When VMo2WSe8 (P-6m2) (+1.5% biaxial strain in the (0001) plane, other dimensions held) is calculated with PBE+D3(BJ), the net spin moment is 0.07 μB per atom.
We ran GFN1-xTB (tight binding) on ReNb3S8 (R3m) and found that its single-crystal elastic constant C44 is 11.07 GPa.
We ran SevenNet-0 (machine-learned potential) on Sn3GeO4 (Cm) (remark: doubtful: it includes the strain energy of another functional's geometry) and found that its ΔEf is -1.25 eV per atom.
We ran rev-vdW-DF2 on SnHfS4 (P-3m1) and found that its ΔEf is -1.12 eV per atom.
We ran DFT-PBE on RuNiAl2 (P4/mmm) (-3% biaxial strain in the (001) plane) and found that its computed VBM–CBM gap is 0.00 eV.
We ran PBE+D4 on Sr2SeSO2 (Cc) (+3% biaxial strain in the (001) plane) and found that its atomic volume is 22.4 Å³ per atom.
We ran r2SCAN+rVV10 on VN (P-6m2) (on the lattice of TaN) and found that its computed VBM–CBM gap is 0.00 eV. As measured, unstrained VN (NaCl type, Fm-3m) has a band gap of 0 eV (a metal, no gap).
When BN (Fmm2) (-3% uniaxial strain along [001]) is calculated with GW (G0W0@PBEsol), the computed direct band gap is 6.331 eV. Experimentally, BN (hexagonal (layered), P63/mmc) has a smallest direct gap of 6.42 eV (film, 300 K, photocurrent excitation spectroscopy).
When NiPtMn6 (P4/mmm) is calculated with MACE-MPA-0 (machine-learned potential), the K0 is 117 GPa.
We ran GFN1-xTB (tight binding) on AlGaP2 (P-4m2) (-1.2% biaxial strain in the (110) plane) and found that its elastic strain energy is 2.078 meV per atom and its mean in-plane stress (negative in compression) is -1.301 GPa.
We ran GW (G0W0@LDA) on AlN (F-43m) and found that its computed direct band gap is 5.773 eV. Measurements on AlN (F-43m) find a smallest direct gap of 5.93 eV (film, spectroscopic ellipsometry).
When Ba2WO5 (Pnma) is calculated with PET-OMat-S (machine-learned potential), the atomic volume is 16.1 Å³ per atom.
We ran DFT (LDA) on In6N2As3Sb (P3m1) and found that its cell length a is 4.025 Å, its unit-cell parameter c is 20.37 Å, its calculated density is 6.179 g/cc, its mean NN distance is 2.394 Å, its smallest first-neighbour distance of indium is 2.124 Å and its maximum first-shell bond length around indium is 2.623 Å.
When ZrSi (Fm-3m) (on the lattice of ZrAs) is calculated with DFT-PBE, the density of states within about 0.2 eV of the Fermi energy is 0.260 states/eV per atom, the average Fermi velocity is 4.290 10⁵ m/s, the G_VRH is 43.19 GPa, the isotropic Young's modulus in the Voigt–Reuss–Hill (VRH) scheme is 113.0 GPa, the single-crystal elastic constant C11 is 230.4 GPa and the single-crystal elastic constant C12 is 32.49 GPa.
We ran PBE+U on CrNiCsF6 (Imma) and found that its ΔEf is -2.89 eV per atom.
When AlGa2Sc2N5 (R-3m) is calculated with MACE-MPA-0 (machine-learned potential), the ΔEf is -1.01 eV per atom.
We ran DFT-r2SCAN on SnZrHf2Se8 (R3m) (remark: doubtful: it includes the strain energy of another functional's geometry) and found that its ΔEf is -0.92 eV per atom.
We ran DFT-PBEsol on AlTi3N (Pm-3m) and found that its lowest q = 0 optical phonon frequency ν_opt (minus sign if imaginary) is 181.8 cm-1.
When NaCsCl2 (Cmcm) is calculated with DFT (LDA) (remark: doubtful: it includes the strain energy of another functional's geometry), the ΔEf is -2.07 eV per atom.
When Mo4SSe7 (Pm) (-3% biaxial strain in the (001) plane) is calculated with GFN1-xTB (tight binding) (remark: doubtful: it relaxed to a cell whose proportions differ from the given one's by over 8%), the electron band mass is 0.79 m₀.
When ZnO is calculated with PBE0, the computed direct band gap is 3.148 eV. When it is measured, the band gap is 3.37 eV (wurtzite).
We ran DFT-PBE on PbSnSeTe (Pmn21) and found that its computed direct band gap is 0.594 eV.
We ran DFT-r2SCAN on a sheet of ReMoS2Se2 (remark: doubtful) and found that its workfunction is 4.81 eV.
When Ge2ZrTiO6 (Fm-3m) is calculated with DFT-PBEsol, the ΔEf is -2.11 eV per atom.
We ran DFT-PBE on In2Cd3SiO8 (Cm) (+1% biaxial strain in the (100) plane) and found that its elastic strain energy is 1.075 meV per atom and its mean in-plane stress (negative in compression) is 1.427 GPa.
When a sheet of WMoTe4 (+0.8% biaxial strain in its plane) is calculated with DFT (LDA), the computed VBM–CBM gap is 1.15 eV.
When a sheet of Mo2S3Te (-3% biaxial strain in its plane) is calculated with DFT-PBEsol, the E_vac − E_VBM is 4.97 eV.
When ZrTi3O8 (Cmmm) (on the lattice of Hf3ZrO8) is calculated with DFT-r2SCAN, the mean NN distance is 2.161 Å and the mean distance d_avg of the 8 nearest atoms from the Ti site is 2.170 Å.
When Au3Pd (I4/mmm) (+1.5% uniaxial strain along [001], other dimensions held) is calculated with DFT-r2SCAN, the density of states within about 0.2 eV of the Fermi energy is 0.306 states/eV per atom, the average Fermi velocity is 9.631 10⁵ m/s and the uniaxial stress (+ tensile, − compressive) is 2.654 GPa.
When Mn2Ca3O8 (R-3m) is calculated with DFT-r2SCAN, the ΔEf is -2.51 eV per atom.
We ran DFT-HSE06 on FeTeSe (Pmn21) and found that its computed direct band gap is 1.718 eV.
We ran PBE0 on Sn2CSi5 (Cmm2) (-2.25% uniaxial strain along [010], other dimensions held) (remark: doubtful: the k-points may have missed a band edge, or a crossing of bands) and found that its computed VBM–CBM gap is 0.36 eV.